DFT (r2SCAN) run on orthorhombic Co2Si finished: total magnetic moment per atom = 0.5 μB/atom
MACE-MPA-0 (machine-learned potential) run on Na3LiNb4N8 (space group R-3m) finished: elastic stiffness c44 = 36.35 GPa, highest zone-center phonon frequency of the computed cell = 624.0 cm^-1, Hill-averaged Poisson ratio = 0.262, speed of sound (longitudinal, polycrystalline) = 6.899 km s⁻¹, transverse elastic wave velocity in the polycrystal = 3.917 km s⁻¹, Debye temperature from elastic constants = 565.8 K
DFT (PBEsol) run on HfNi, (010) film, about 15 Å thick, with Zr for the outermost Hf finished: D(E) averaged from about 0.2 eV below to about 0.2 eV above EF = 0.739 states/eV per atom
DFT (PBE) run on ordered Ta0.5Nb0.5Ru(1 1 0) surface (space group P4/mmm), 8.7 Å thick layer finished: D(E) averaged from about 0.2 eV below to about 0.2 eV above EF = 0.965 states/eV per atom
DFT (PBEsol) run on PbSb2O6-type SrSb2O6 (space group P-31m), neutral O_i, 27-atom host supercell finished: calculated max. energy gap near EF = 1.841 eV, calculated E_LUMO − E_HOMO = 1.841 eV [measured: undoped SrSb2O6 (P-31m): band gap = 5.0 eV (powder, optical)]
DFT (PBEsol) run on TaNbC (space group P3m1) finished: D(E) averaged from about 0.2 eV below to about 0.2 eV above EF = 0.304 states/eV per atom, shear modulus (VRH average) = 125.5 GPa, Young's modulus E in the Hill approximation = 323.6 GPa, elastic stiffness c11 = 466.5 GPa, elastic stiffness c12 = 160.7 GPa, elastic stiffness c13 = 140.6 GPa
DFT (r2SCAN) run on WIrO4(0 1 0) surface (space group Cmmm), 10.0 Å thick layer finished: workfunction = 4.6 eV
DFT (LDA) run on TiWC2(11-20) surface (space group R-3m), 7.6 Å thick layer finished: workfunction = 4.4 eV
DFT (r2SCAN) run on ZrTiNO (space group R3m), Nb substituting for Ti, 14.3% Nb finished: a-axis length = 3.153 Å, lattice parameter c = 15.39 Å, average distance from the dopant site to its 6 nearest neighbors = 2.290 Å, change in average atomic volume = 0.739 %
DFT (PBEsol) run on ordered Ge0.2Si0.8C (space group I-4), Ga_Ge, 1 of 4 replaced (remark: doubtful) finished: average distance from the dopant site to its 4 nearest neighbors = 2.035 Å
DFT (PBE) run on baddeleyite-type TaNO finished: minimum interatomic distance = 2.022 Å
DFT (PBE) run on MoNiSi (space group F-43m), Ga_Si, doped with 25% gallium finished: D(E) averaged from about 0.4 eV below to about 0.4 eV above EF = 1.092 states/eV per atom, spin polarisation of the electronic states near the Fermi level = 21.45 %, total magnetization of the cell = 4.724 μ_B, highest spin moment of any atom = 0.866 μ_B
DFT (LDA) run on ordered HfS1.5Se0.5, ultrathin sheet finished: electron affinity χ = 5.4 eV
LAK run on ordered Ta0.5Nb0.5W2.5Mo0.5 (space group R3m), neutral Vac_W (next to 1 Mo, 1 Nb, 3 Ta and 9 W), supercell size: 32 atoms, reference: pure elements (remark: doubtful: it includes the strain energy of another functional's geometry) finished: ΔEf = 3.4 eV
RPBE run on L12 Pt3Mn (space group Pm-3m), (111) surface, 6.8 Å film finished: total magnetic moment per atom = 1.2 μB/atom
DFT (PBE) run on rutile WO2(1 1 0) surface, 14.0 Å thick layer (remark: doubtful: it includes the strain energy of another functional's geometry) finished: surface energy per unit area = 1.5 J/m^2